First-principles data

compound & space group & system & theory & result & observed \\
\hline
kyawthuite (BiSbO4) & - & - & r2SCAN & calculated direct band gap 3.41 eV & - \\
LiYF4 & I4_1/a, no. 88 & - & r2SCAN & cell volume per atom 11.9 Å³/atom & volume 11.93 Å³/atom (diffraction) \\
NbVO3(OH) & Cc & - & r2SCAN+U & ρ 4.82 g/cm3; ΔE vs. competing phases 42 meV/atom & - \\
ScSn2NbO6 & R3m, no. 160 & wavelength: 1064 & at 1064 nm, r2SCAN carried to HSE06's gap by Miller's rule & maximum phase-matched effective nonlinear coefficient at 1064 nm 8.76 pm/V; phase-matched figure of merit d_eff²/n³ at 1064 nm 5.70 pm²/V²; powder d_eff (λ = 1064 nm) 11.09 pm/V; max. d_SHG (all polarizations parallel, λ = 1064 nm) 14.23 pm/V & - \\
CsPdPb4 & I4/mcm, no. 140 & - & r2SCAN & calculated E_gap 0.00 eV & - \\
KBaMg3As3 & Pmmn, no. 59 & - & HSE06 & calculated direct band gap 1.15 eV & - \\
YbGa2 & Imma, no. 74 & - & r2SCAN & net magnetization 0.00 μB per atom & - \\
Na2(NO2)(NO3) & P1 & - & r2SCAN & E_f -0.94 eV/atom & - \\
Cs2Co2O5 & Cmc2_1, no. 36 & - & r2SCAN+U & maximum local magnetic moment 2.77 μ_B; spontaneous magnetization 0.00 T; lowest energy among non-FM spin configurations, referenced to FM -430 meV per magnetic atom & - \\
rhombohedral Gd2Fe17 & - & - & r2SCAN & maximum local magnetic moment 7.42 μ_B; spontaneous magnetization 1.28 T; unsigned degree of spin polarisation at E_F 48 %; lowest energy among non-FM spin configurations, referenced to FM -59 meV per magnetic atom & saturation magnetisation 1.02 T (Th2Zn17 type, 4.2 K) \\
GaGeTe & P-3m1, no. 164 & - & HSE06 & calculated direct band gap 1.18 eV & - \\
LiSr2AlO4 & I-4, no. 82 & - & HSE06 & E_f -2.67 eV/atom & - \\
CoFe3O6 & Cm, no. 8 & - & r2SCAN+U & net magnetization 0.10 μB per atom & - \\
Na4Mn4P3N & C2/m, no. 12 & - & r2SCAN & E_f -0.60 eV/atom & - \\
CrVO4-type FeVO4 & - & - & PBE & cell volume per atom 12.3 Å³/atom & volume 11.86 Å³/atom (diffraction) \\
Ta4Co5As5 & I-4, no. 82 & - & HSE06 & calculated E_gap 1.89 eV & - \\